Compound & Symmetry & System & Method & Remark & Result & measured \\
\hline
CuSScTe & Pmm2, #25 & -1% axial strain in the [001] direction & DFT-PBEsol & - & E(ε) − E(0) 0.381 meV per atom; longitudinal stress in uniaxial tension (+) or compression (−) -0.543 GPa & - \\
CoSi₂ & P4/mmm, #123 & - & DFT-PBE & doubtful & net magnetization 0.06 μB/atom & - \\
GeO₃Sn & Pm3̄m, #221 & - & SevenNet-0 (machine-learned potential) & without LO-TO splitting & highest phonon wavenumber at q = 0 (without LO–TO splitting) 785 cm-1 & - \\
PtTe2 & P-3m1 & - & PBE+D3(BJ) & - & N(E) within ~0.2 eV of E_F 0.417 states/eV per atom; mean carrier speed at the Fermi energy 5.872 10⁵ m/s; direction-averaged Drude plasma frequency 4.987 eV; in-plane Drude plasma frequency 5.182 eV; free-carrier plasma energy in the c direction 4.574 eV; orientationally averaged ρλ figure of merit 15.49 10⁻¹⁶ Ω m² & plasma energy = 3.43 eV (in the basal plane, at 10 K, from infrared reflectivity, on a single crystal) \\
Ba2CaTi3O9 & P4/mmm & - & rigid-ion Morse (force field) & - & second-order elastic constant C44 121.8 GPa & - \\
simple cubic Sb & - & - & vdW-DF & - & N(E) within ~0.2 eV of E_F 0.548 states/eV per atom; mean carrier speed at the Fermi energy 14.87 10⁵ m/s & - \\
n = 3 Ruddlesden–Popper O₁₀Sr₄Ti₃ & - & - & PET-OMat-S (machine-learned potential) & - & mean atomic volume 13.0 Å³ per atom & - \\
zinc-blende MgS & - & +1.5% axial strain in the [111] direction & DFT (r2SCAN) & - & mean atomic volume 22.9 Å³ per atom & unstrained MgS (Fm-3m): volume = 17.61 Å³/atom (diffraction) \\
NaLi2CuO2 & I4mm & - & SevenNet-l3i5 (machine-learned potential) & - & mean atomic volume 12.1 Å³ per atom & - \\
GeO₄Ti & Cmmm, #65 & - & DFT-PBEsol & doubtful & lowest zone-center optical phonon frequency (negative if imaginary) 118.5 cm-1 & - \\
ordered ZnS₀.₈Te₀.₂ & I4̄m2, #119 & - & Stillinger-Weber (force field) & - & mean atomic volume 21.7 Å³ per atom & - \\
ordered Si₀.₂₅Ge₀.₇₅ & P3m1, #156 & +1.5% isotropic strain within the (0001) plane & DFT-PBEsol & - & E(ε) − E(0) 5.414 meV per atom; average of the two in-plane principal stresses (tension taken as positive) 2.539 GPa & - \\
AlCoNi & I4mm & - & DFT (LDA) & - & theoretical electronic band gap 0.00 eV & - \\
AlMg & Fd3̄m, #227 & - & DFT-PBEsol & - & mean atomic volume 19.1 Å³ per atom & - \\
W3Ta2 & Fmmm & - & EAM (force field) & - & mean atomic volume 16.6 Å³ per atom & - \\
YSc3Al3N7 & R3m & - & PET-OMAD-S (machine-learned potential) & - & VRH shear modulus G 148.1 GPa; polycrystalline Young's modulus (Hill) 359.3 GPa; second-order elastic constant C11 425.2 GPa; second-order elastic constant C12 119.1 GPa; second-order elastic constant C13 76.45 GPa; second-order elastic constant C33 481.2 GPa & - \\